When the (0001) α-titanium surface (P6₃/mmc) (15.8 Å film) is calculated with PBE, the work function Φ is 4.5 eV. Measurements on it find a work function of 4.6 eV ((0001) face).

We ran PBE on the (010) face of tungsten molybdenum aluminum nitride (WMo₂AlN₄) (Cm) (4.6 Å film) and found that its work function Φ is 3.6 eV.

We ran PBEsol on a thin film exposing the (100) face of IrO₂ (iridium oxide) (about 11 Å thick, with Se for the outermost O) and found that its work function Φ is 5.0 eV.

When the (010) face of Ni₂Si (dinickel silicide) (Pnma) (5.6 Å film) is calculated with PBEsol, the work function Φ is 5.0 eV. Experiment gives Ni2Si (Pnma) a work function of 4.9 eV.

We ran PBEsol on the (101) surface of W4Mo3 (I4/mmm) (9.3 Å film) and found that its work function Φ is 4.1 eV.

When the (111) surface of fluorite-type CoSi2 (Fm-3m) (15.3 Å film) is calculated with PBEsol, the work function Φ is 5.1 eV. Measurements on CoSi2 (Fm-3m) find a work function of 4.62 eV (polycrystal).

We ran LDA on the (010) face of platinum palladium germanide (PtPdGe₂) (Pmn2₁) (11.4 Å film) and found that its work function Φ is 4.9 eV.

We ran PBEsol on Br substituting for Te (next to 2 Mo and 1 W) in a sheet of WMoTe4 (4.17% Br) and found that its work function Φ is 3.7 eV.

We ran r2SCAN on the (100) face of Ru-Co compound Ru₃Co₄ (C2/m) (8.2 Å film) and found that its work function Φ is 4.8 eV.

We ran PBEsol on the (10-10) surface of TaNbC2 (P-3m1) (16.2 Å film) and found that its work function Φ is 4.7 eV.

When the (112̄0) face of Mo-Ru compound MoRu (P6̄m2) (8.2 Å film) is calculated with PBEsol, the work function Φ is 4.2 eV.

When a thin film exposing the (110) face of Pt-Cd-Pb compound PtCdPb (about 9 Å thick) is calculated with PBEsol, the work function Φ is 4.3 eV.

We ran LDA on an isolated sheet of Br6 Cl2 Ta3 (remark: doubtful) and found that its work function Φ is 4.1 eV.

We ran LDA on the (001) cubic strontium disilicide surface (6.5 Å film) and found that its work function Φ is 3.2 eV.

When the (112̄0) face of Ag-In compound Ag₂In (R3m) (6.1 Å film) is calculated with r2SCAN, the work function Φ is 4.1 eV.

We ran r2SCAN on the (112̄0) C2 Si1 W1 surface (P3m1) (9.3 Å film) and found that its work function Φ is 4.6 eV.

When the (100) face of V-Ir compound VIr₃ (I4/mmm) (9.5 Å film) is calculated with r2SCAN, the work function Φ is 5.0 eV.

When the (101) face of cobalt nickel silicide (CoNiSi₄) (P4/mmm) (6.2 Å film) is calculated with LDA, the work function Φ is 5.1 eV.

When the (001) face of tungsten molybdenum silicide (W₂MoSi₆) (C222) (13.2 Å film) is calculated with r2SCAN, the work function Φ is 4.2 eV.

When the (010) face of Li-Ga compound Li₂Ga (Cmcm) (4.7 Å film) is calculated with PBEsol+D3(BJ), the work function Φ is 3.4 eV.

When the (100) surface of VMnSi4 (C2/m) (15.1 Å film) is calculated with LDA (remark: doubtful), the work function Φ is 5.1 eV.

We ran PBEsol on the (110) face of yttrium aluminum silicide (YAlSi) (Cmcm) (3.7 Å film) and found that its work function Φ is 3.2 eV.

When the (110) face of Y-V-Ru compound YVRu₂ (P4/mmm) (6.5 Å film) is calculated with PBE, the work function Φ is 3.7 eV.

When the (110) face of Mo (molybdenum) (4.5 Å film) is calculated with PW91, the work function Φ is 4.1 eV. In experiments on it, the work function is 4.95 eV ((110) face).

We ran PW91 on the (110) face of Fe-Pt-Ga compound FePtGa₂ (P4/mmm) (6.3 Å film) (remark: doubtful) and found that its work function Φ is 4.8 eV.

We ran PBE on the (11-20) surface of GeC (R-3m) (9.8 Å film) and found that its work function Φ is 4.5 eV.

We ran WC on the (111) face of Ni-Cu compound NiCu₂ (Fm3̄m) (9.5 Å film) and found that its work function Φ is 5.1 eV.

We ran PBEsol on the (110) surface of Ta2W2Mo3 (C2/m) (8.7 Å film) and found that its work function Φ is 4.5 eV.

When the (010) face of indium gallium telluride (In₃GaTe₄) (P1̄) (20.9 Å film) is calculated with r2SCAN, the work function Φ is 4.2 eV.

We ran PBEsol on the (101̄0) face of Co-Fe compound CoFe (R3̄m) (5.0 Å film) and found that its work function Φ is 4.6 eV.

We ran PBEsol on the (112̄0) face of Ni-Cu compound NiCu (P6̄m2) (6.2 Å film) and found that its work function Φ is 4.7 eV.

We ran revPBE+D3(BJ) on the (100) surface of MgAg3 (I4/mmm) (8.1 Å film) and found that its work function Φ is 3.9 eV.